Computed values

Formula; Space group; System; Theory; Remark; Result; experimental value
Sb₄Sc₅Se; Immm; -; MACE-MPA-0 (machine-learned potential); -; compression modulus 64 GPa; -
ordered Hf₀.₂₅Zr₀.₇₅S₂; C2/m; sheared by +1.8% between the [010] and [100] axes; HSE06@PBE; -; computed band-gap energy 1.85 eV; -
AsC₂InV₄; P6̄m2; -; PET-OMat-S (machine-learned potential); -; lowest ω_opt(Γ) (< 0 if imaginary) 80.82 1/cm; -
CaO₃Zn₂; P3m1; -; AM05; doubtful: it includes the strain energy of another functional's geometry; heat of formation -1.76 eV atom⁻¹; -
Ag₂CdS₄Si; I4̄2m; -; GGA-PBEsol; -; "C13 60.40 GPa; C33 85.32 GPa; C44 22.97 GPa; Poisson's ratio (Voigt–Reuss–Hill average) 0.379; longitudinal wave velocity of the polycrystalline aggregate 4.473 km s⁻¹; speed of sound (shear waves, polycrystal) 1.975 km s⁻¹"; -
FeH₆NaRb₂; P3̄m1; -; BEEF-vdW; -; atomic volume 17.7 Å³/atom; -
FeMnNi₆; P4/mmm; -; GGA-PBEsol; -; atomic volume 10.7 Å³/atom; -
Mg₂S₄Si; P3̄m1; -1% uniaxial deformation along [112̄0]; PBE0; -; computed Eg (direct) 4.115 eV; -
MnPt₁₂Zn₃; Im3̄m; -; PBEsol+DMFT; -; "long-time d-shell moment in the paramagnet (maximum over sites) 3.912 Bohr magnetons; highest instantaneous on-site magnetic moment of the d electrons 4.025 Bohr magnetons"; -
Po; P3221; -; PET-MAD-S 1.6 (machine-learned potential); -; lowest ω_opt(Γ) (< 0 if imaginary) 50.58 1/cm; -
NiAs-type niobium monosulfide; -; at p = 5 GPa; r2SCAN meta-GGA; -; atomic volume 15.2 Å³/atom; NbS (P63/mmc) at ambient pressure: volume 15.42 Å³/atom (diffraction)
Cr₂Mo₃; P4/mmm; +2.4% uniaxial deformation along [001]; DFT-LDA; -; mean density of states in a window of roughly ±0.2 eV centred on EF 0.697 states/eV per atom; -